Calculated properties

Task: estimate the DFT (r2SCAN) result for cristobalite-like GeSe2 [I-42d].
Answer: calculated smallest direct gap 2.114 eV
When GeSe2 (P21/c) is measured, the band gap is 2.5 eV (crystalline).

Task: estimate the GW (G0W0 from PBE) result for ordered Ga₀.₅Al₀.₅N [R3̄m] (P = 3 GPa).
Answer: calculated smallest direct gap 4.317 eV

Task: estimate the SCAN result for ordered Cd₀.₅Zn₀.₅Ga₂O₄ [F4̄3m] (under uniaxial strain of +2.4% in the [110] direction).
Answer: calculated smallest direct gap 2.479 eV

Task: estimate the PET-OMat-S (machine-learned potential) result for KNaNbSe₂ [P3m1].
Answer: bulk elastic modulus 24 GPa

Q: What does DFT (LDA) give for Al₃NiRhRu [P4mm]?
A: The density of states within about 0.2 eV of the Fermi energy is 0.280 states/eV per atom.

Task: estimate the DFT (r2SCAN) result for O₆SnSr₂Ta [P4/mmm] (remark: doubtful: it includes the strain energy of another functional's geometry).
Answer: ΔEf -2.79 eV atom⁻¹

Q: What does DFT-PBEsol give for Cl₄Cs₆O [R3̄c] (under uniaxial strain of -0.8% in the [112̄0] direction)?
A: The a is 13.12 Å, the c is 16.55 Å, the density is 3.876 g/cm³, the average nearest-neighbor distance is 3.047 Å, the distance from oxygen to the closest atom in its first coordination shell is 2.809 Å and the d_max from O to its first coordination shell is 2.817 Å.
Measurements on unstrained Cl4Cs6O (R-3c) find a = 13.247, c = 16.58 Å (diffraction).

Task: estimate the WC result for ordered Hf₀.₅Zr₀.₅O₂ [Cmmm] (remark: doubtful: it includes the strain energy of another functional's geometry).
Answer: ΔEf -3.49 eV atom⁻¹

Task: estimate the SevenNet-l3i5+D3(BJ) (machine-learned potential) result for ordered CuIn₀.₅Al₀.₅O₂ [P2/m].
Answer: Hill-averaged shear modulus GH 52.82 GPa, Hill-averaged Young's modulus 142.7 GPa, Hill-averaged Poisson ratio 0.350, longitudinal wave speed cL in a polycrystal 6.273 km s⁻¹, speed of sound (shear waves, polycrystal) 3.011 km s⁻¹ and Debye temperature ΘD from the average sound velocity 442.0 K

Q: What does DFT (LDA) give for Cu₂H₂Pd [I4/mmm]?
A: The density of states within about 0.2 eV of the Fermi energy is 0.233 states/eV per atom.

Task: estimate the DFT (r2SCAN) result for Ba₂O₆RuTi [P4/mmm].
Answer: magnetic moment per atom 0.20 μ_B/atom

Task: estimate the WC result for AuCuMg₆ [P4/mmm].
Answer: density of states within about 0.2 eV of the Fermi energy 0.344 states/eV per atom

Task: estimate the DFT-PBE result for CuScO2 [P63/mmc] (on the lattice of CuInO2).
Answer: electron band mass 0.68 m_e

Task: estimate the DFT-PBE result for ordered Mg₀.₄Zn₀.₆S₀.₈Se₀.₂ [R3m] (uniaxial ε_[112̄0] = +4.5%, ε⊥ = 0).
Answer: calculated smallest direct gap 1.548 eV

Task: estimate the TPSS result for Si₁₀VW₄ [I4/mmm] (P = 4 GPa).
Answer: density of states within about 0.4 eV of the Fermi energy 0.204 states/eV per atom

Q: What does DFT-PBEsol give for a sheet of Fe2SSe (+3% uniaxial strain along a shortest lattice vector) (remark: doubtful)?
A: The distance from iron to the closest atom in its first coordination shell is 2.126 Å.

Q: What does DFT-PBEsol give for lead sulphite [P2₁/m]?
A: The V/N is 14.4 Å^3/atom.
In the lab, PbSO3 (P21/m) shows a volume of 14.77 Å³/atom (diffraction).

Q: What does HSE06@PBE give for anatase-type tin(IV) oxide [I4₁/amd]?
A: The calculated Eg is 3.22 eV.
In experiments on SnO2 (rutile, P42/mnm), the band gap is 3.54 eV (298 K, direct).

Task: estimate the WC result for 2H-carborundum [P6₃mc] (B4-type starting model) (remark: doubtful: it includes the strain energy of another functional's geometry).
Answer: ΔEf -0.28 eV atom⁻¹
When SiC (cubic, beta, F-43m) is measured, the formation enthalpy is -65.3 kJ/mol, or -0.338 eV/atom (298.15 K).

Task: estimate the DFT-PBE result for In2AsSb [P-4m2] (remark: without LO-TO splitting).
Answer: ω_max(Γ) 184 1/cm

Q: What does DFT-PBE give for diniobium pentoxide [Pbam] (remark: doubtful: it includes the strain energy of another functional's geometry)?
A: The relative energy E_rel (reference: I4/mmm structure) is -61.05 meV/atom.

Task: estimate the DFT-PBEsol result for Cs₂I₂Ni₃P₂ [Fmm2] (under biaxial strain of +1% in the (100) plane, other dimensions fixed) (remark: doubtful).
Answer: harmonic mean of the directional hole effective masses 4.445 m_e

Task: estimate the DFT-PBEsol result for Ge₂Ni₃Zn₃ [Pmm2] (+1.12% shear, axes [001] and [010]).
Answer: density of states within about 0.2 eV of the Fermi energy 0.388 states/eV per atom, E_strain 0.243 meV/atom and shearing stress (τ) 0.545 GPa

Q: What does DFT-PBEsol give for BrFTl₂ [Amm2] (P = 8 GPa)?
A: The density is 9.770 g/cm³, the average nearest-neighbor distance is 2.691 Å and the first-shell ⟨d⟩ at the Tl site is 2.966 Å.

Q: What does DFT-PBEsol give for ordered Hf₀.₇₅Zr₀.₂₅N [Cmmm] (-1.5% isotropic strain within the (001) plane)?
A: The density of states within about 0.2 eV of the Fermi energy is 0.283 states/eV per atom, the E_strain is 9.193 meV/atom and the average in-plane stress (tensile positive) is -8.804 GPa.

Task: estimate the DFT-PBEsol result for ordered Mg₀.₇₅Zn₀.₂₅S [P6̄m2].
Answer: calculated Eg 1.62 eV

Q: What does SevenNet-l3i5+D3(BJ) (machine-learned potential) give for ordered MoS₁.₂₅Se₀.₇₅ [Pm] (Pm ordered phase, 55% dissimilar pairs)?
A: The V/N is 18.2 Å^3/atom.

Task: estimate the PET-MAD-S 1.6+D3(BJ) (machine-learned potential) result for MgS₆Zn₅ [Cm] (under uniaxial strain of +2% in the [001] direction).
Answer: V/N 19.9 Å^3/atom

Task: estimate the optB88-vdW result for CuMg₃O₄ [Pm3̄m] (-0.5% isotropic strain within the (001) plane).
Answer: density of states within about 0.2 eV of the Fermi energy 0.168 states/eV per atom

Q: What does PW91 give for a two-dimensional crystal of ordered SnS₁.₂₅Se₀.₇₅ (remark: doubtful)?
A: The valence band maximum below the vacuum level is 6.15 eV.

Q: What does DFT (LDA) give for Ca₃Cu₂HgO₆ [P2/m]?
A: The density of states within about 0.4 eV of the Fermi energy is 0.127 states/eV per atom.

Q: What does MACE-MPA-0 (machine-learned potential) give for AsS₃Tl₃ [R3m]?
A: The ΔEf is -0.32 eV atom⁻¹.